DFT results

Q: What does r2SCAN+D3(BJ) give for Ga₂In₄SSe₅ (P3m1) (-2.4% uniaxial strain along [1-100])?
A: The hole eff. mass (directional harmonic avg.) is 0.286 mₑ, the strain-induced change in total energy is 3.599 meV atom⁻¹ and the uniaxial stress σ (positive in tension) is -1.694 GPa.

Task: estimate the PBEsol result for AsNiV (Pnma) (+1% uniaxial strain along [100]).
Answer: V/N 12.6 Å³ per atom

Q: What does HISS give for Cu₅Ni (Cmmm)?
A: The calculated bandgap is 0.00 eV.

Q: What does rVV10 give for ordered Mg₀.₅Cd₀.₅Cl (P6₃/mmc)?
A: The V/N is 27.9 Å³ per atom.

Task: estimate the LAK result for Sr2FeNbO6 (Fm-3m).
Answer: magnetization M 0.50 μB per atom

Q: What does PBEsol+DMFT give for MoTe₄V (P3̄m1)?
A: The calculated bandgap is 0.00 eV.

Q: What does HSE06+BSE give for Cl₄Li₂Mg (Cmmm)?
A: The index of refraction n at a wavelength of 589 nm accounting for electron-hole attraction is 1.857.

Task: estimate the PBEsol result for InPd₆ (R3̄) (remark: without LO-TO splitting).
Answer: highest phonon wavenumber at q = 0 (without LO–TO splitting) 200 1/cm

Q: What does DSH give for Br₂Cl₄SeTl₂ (I4/mmm)?
A: The calculated bandgap is 3.59 eV.

Task: estimate the BEEF-vdW result for FeO₆RuSr₂ (C2/m) (+0.5% uniaxial strain along [100]).
Answer: near-Fermi-level density of states (DOS, window half-width ≈ 0.2 eV) 0.533 states/eV per atom and spin polarisation near the Fermi level 56.80 %

Task: estimate the r2SCAN+rVV10 result for C6H4N2Se (P21/c) (at 3 GPa).
Answer: V/N 10.2 Å³ per atom
When C6H4N2Se (P21/c) at ambient pressure is measured, the volume is 12.63 Å³/atom (291 K, diffraction).

Q: What does HSE06 give for Sr4In3AuN4 (I4mm) (-0.75% biaxial strain in the (001) plane)?
A: The near-Fermi-level density of states (DOS, window half-width ≈ 0.4 eV) is 0.186 states/eV per atom.

Q: What does LDA give for C₂FeMn₅ (Pmn2₁) (at 2 GPa)?
A: The calculated bandgap is 0.00 eV.

Q: What does AM05 give for Co3Pt2 (P-3m1) (+1.5% biaxial strain in the (0001) plane, other dimensions held)?
A: The near-Fermi-level density of states (DOS, window half-width ≈ 0.2 eV) is 1.054 states/eV per atom, the spin polarisation near the Fermi level is -40.32 % and the maximum local spin moment is 1.853 μ_B.

Task: estimate the SevenNet-0 (machine-learned potential) result for CdIn₂O₆Si (R3̄).
Answer: V/N 11.9 Å³ per atom

Q: What does PBEsol give for ordered Ta₀.₅Nb₀.₅Zn₂Tl (P4/mmm) (-0.5% biaxial strain in the (110) plane)?
A: The V/N is 16.6 Å³ per atom.

Q: What does PBEsol+DMFT give for BaCoH₆Na (F4̄3m) (+2.25% shear strain between [110] and [001])?
A: The max. long-lived d moment (PM state) is 0.000 μ_B and the max. d-shell μ_inst is 1.187 μ_B.

Q: What does OFR2 give for As₄Te₃ (R3̄m) (+0.8% biaxial strain in the (0001) plane)?
A: The near-Fermi-level density of states (DOS, window half-width ≈ 0.2 eV) is 0.072 states/eV per atom.

Task: estimate the rev-vdW-DF2 result for 4H-gallium(II) selenide (-2.4% uniaxial strain along [1-100]).
Answer: strain-induced change in total energy 3.959 meV atom⁻¹ and uniaxial stress σ (positive in tension) -2.043 GPa

Q: What does PBEsol give for NaC9H7O7 (P-1) (-1.5% uniaxial strain along [001])?
A: The strain-induced change in total energy is 0.242 meV atom⁻¹ and the uniaxial stress σ (positive in tension) is -0.484 GPa.

Q: What does PET-OMat-S (machine-learned potential) give for Co₂NiRuSi₂ (P3m1) (remark: without LO-TO splitting)?
A: The highest phonon wavenumber at q = 0 (without LO–TO splitting) is 364 1/cm.

Task: estimate the rev-vdW-DF2 result for Al₃As₂B₃N₄ (P3m1) (-0.5% biaxial strain in the (0001) plane).
Answer: near-Fermi-level density of states (DOS, window half-width ≈ 0.4 eV) 0.097 states/eV per atom, strain-induced change in total energy 0.589 meV atom⁻¹ and half-trace of the in-plane stress tensor (compression negative) -1.723 GPa

Task: estimate the PBEsol result for C₄CrTiV₂ (R3m).
Answer: near-Fermi-level density of states (DOS, window half-width ≈ 0.2 eV) 0.497 states/eV per atom

Q: What does PET-OMat-S (machine-learned potential) give for VRu3 (Imm2)?
A: The incompressibility is 273 GPa.